Calculated properties

DFT-r2SCAN run on Al2InZr [No. 123] finished: room-temperature resistivity = 15.6 μΩ-cm
DFT-PBEsol run on GaNiTa [No. 189] (remark: doubtful) finished: room-temperature resistivity = 239.9 μΩ-cm
DFT-PBEsol run on AuMg3Ca2 [No. 166] finished: room-temperature resistivity = 15.5 μΩ-cm
DFT-r2SCAN run on GaTi4C2P [No. 187] finished: room-temperature resistivity = 25.6 μΩ-cm
DFT-r2SCAN run on Au2Pd3Ba [No. 191] (remark: doubtful) finished: room-temperature resistivity = 17.3 μΩ-cm
DFT-r2SCAN run on Al2NiY [No. 63] finished: room-temperature resistivity = 19.4 μΩ-cm
DFT-r2SCAN run on AlSc3C [No. 65], fixed Sc3AlO cell (remark: doubtful) finished: room-temperature resistivity = 89.9 μΩ-cm
DFT-PBEsol run on WTi [No. 65] finished: room-temperature resistivity = 19.4 μΩ-cm
DFT-r2SCAN run on AlWMoTi [No. 99] finished: room-temperature resistivity = 25.8 μΩ-cm
DFT-PBEsol run on tetragonal CuSrO2, ε_[110] = +2.4%, uniaxial finished: room-temperature resistivity = 11.8 μΩ-cm
DFT-r2SCAN run on Mg6Ag2Pd [P-3m1] finished: room-temperature resistivity = 5.3 μΩ-cm
DFT-r2SCAN run on Ta2W4Nb [R-3m] finished: room-temperature resistivity = 7.1 μΩ-cm
DFT-PBEsol run on InV2 [No. 139], ε_[001] = -1.5%, uniaxial finished: room-temperature resistivity = 16.2 μΩ-cm
DFT-PBEsol run on VNbC [No. 129] finished: room-temperature resistivity = 13.1 μΩ-cm
DFT-r2SCAN run on TiSe [Pnma] (remark: doubtful) finished: room-temperature resistivity = 70.7 μΩ-cm
DFT-PBEsol run on V2GeSi3 [No. 38], fixed W2GeSi3 cell finished: room-temperature resistivity = 13.9 μΩ-cm
DFT-r2SCAN run on PtIrW2 [No. 47] finished: room-temperature resistivity = 19.8 μΩ-cm
DFT-r2SCAN run on Heusler ScPd2Sn [Fm-3m], +1% uniaxial strain along [001] finished: room-temperature resistivity = 47.8 μΩ-cm [measured: unstrained ScPd2Sn (Fm-3m): resistivity = 86.38 μΩ cm (polycrystal, 300 K, ac van der Pauw four-probe)]
DFT-r2SCAN run on D022 TaNi3 [I4/mmm] finished: room-temperature resistivity = 9.6 μΩ-cm
DFT-r2SCAN run on CuAgCa [No. 129] finished: room-temperature resistivity = 9.6 μΩ-cm
DFT-PBEsol run on GaInYLa [No. 99] finished: room-temperature resistivity = 50.5 μΩ-cm
DFT-r2SCAN run on Ti4SbN2S [No. 187] finished: room-temperature resistivity = 32.9 μΩ-cm
DFT-PBEsol run on AlNiP [No. 216] finished: room-temperature resistivity = 22.6 μΩ-cm
DFT-PBEsol run on PtIrLa [No. 74] finished: room-temperature resistivity = 39.5 μΩ-cm
DFT-PBEsol run on LaCuGe2 [R-3m] finished: room-temperature resistivity = 34.8 μΩ-cm
DFT-PBEsol run on Zr2V3Ir [R-3m] finished: room-temperature resistivity = 24.0 μΩ-cm
DFT-r2SCAN run on Ga2AgCaSi [No. 44] finished: room-temperature resistivity = 17.6 μΩ-cm
DFT-r2SCAN run on AlGaTi4N2 [No. 187] finished: room-temperature resistivity = 22.6 μΩ-cm
DFT-PBEsol run on Sc4NO3 [No. 221] finished: room-temperature resistivity = 14.5 μΩ-cm
DFT-r2SCAN run on Rh6Sc2B [No. 225] finished: room-temperature resistivity = 11.8 μΩ-cm
DFT-r2SCAN run on InTi3N2 [No. 194] finished: room-temperature resistivity = 83.6 μΩ-cm
DFT-r2SCAN run on NiRu [No. 129] finished: room-temperature resistivity = 10.9 μΩ-cm